rhombohedral AgLiSn2Br6 (R3), constrained to the NaLiSn2Br6 lattice
functional: DD-RSH-CAM
calculated band gap: 4.5 eV

tetragonal Co2ZrGe2 (I4/mmm), biaxially strained by +0.8% in the (110) plane
functional: PBEsol+DMFT
calculated band gap: 0.0 eV

tetragonal Mg2NbPd3 (P4/mmm)
functional: AM05
calculated band gap: 0.0 eV

NbCoNiAl (F-43m), +2% uniaxial strain along [111], other dimensions held
functional: PBEsol
calculated band gap: 0.0 eV

tetragonal ZnTl2SnP4 (I-42m)
functional: HSE06
calculated band gap: 0.6 eV

AlTe (R-3m), +0.75% biaxial strain in the (0001) plane
functional: r2SCAN+D3(BJ)
calculated band gap: 1.3 eV

MoPt2-type VPt2 (Immm), biaxially strained by +2% in the (001) plane
functional: WC
calculated band gap: 0.0 eV

MgGeN2 (R3m), +1% uniaxial strain along [0001], other dimensions held
functional: AM05
remark: doubtful: the gap is so narrow that the bands may be crossed or inverted
calculated band gap: 0.0 eV
experiment: MgGeN2 (Pna21): band gap 4.28 eV (film, optical transmittance)

Cu3PSe4 (P-43m)
functional: HSE12s
calculated band gap: 0.0 eV
experiment: Cu3PSe4 (Pmn21): band gap 1.35 eV (optical band gap)

B2 RuAl
functional: rSCAN
calculated band gap: 0.0 eV
experiment: band gap 0 eV (metallic, no gap)

zinc-blende ZnS (F-43m), -2% biaxial strain in the (110) plane
functional: GW (G₀W₀@HSE06)
calculated band gap: 3.9 eV
experiment: unstrained ZnS (zincblende, F-43m): band gap 3.7 eV (300 K)

Mg2BeHgZn2Te6 (C2), +2.25% shear strain between [100] and [010]
functional: r²SCAN
calculated band gap: 1.6 eV

trigonal BeCd2Te3 (P3m1)
functional: GLLB-SC
calculated band gap: 1.9 eV

orthorhombic Ag2HgSiTeSe3 (Pmn21)
functional: HSE06
calculated band gap: 0.8 eV

tetragonal Ca2RhAuN (P4/mmm)
functional: r²SCAN
calculated band gap: 0.0 eV

tetragonal BaSnN2 (P4/nmm)
functional: r2SCANh
calculated band gap: 1.0 eV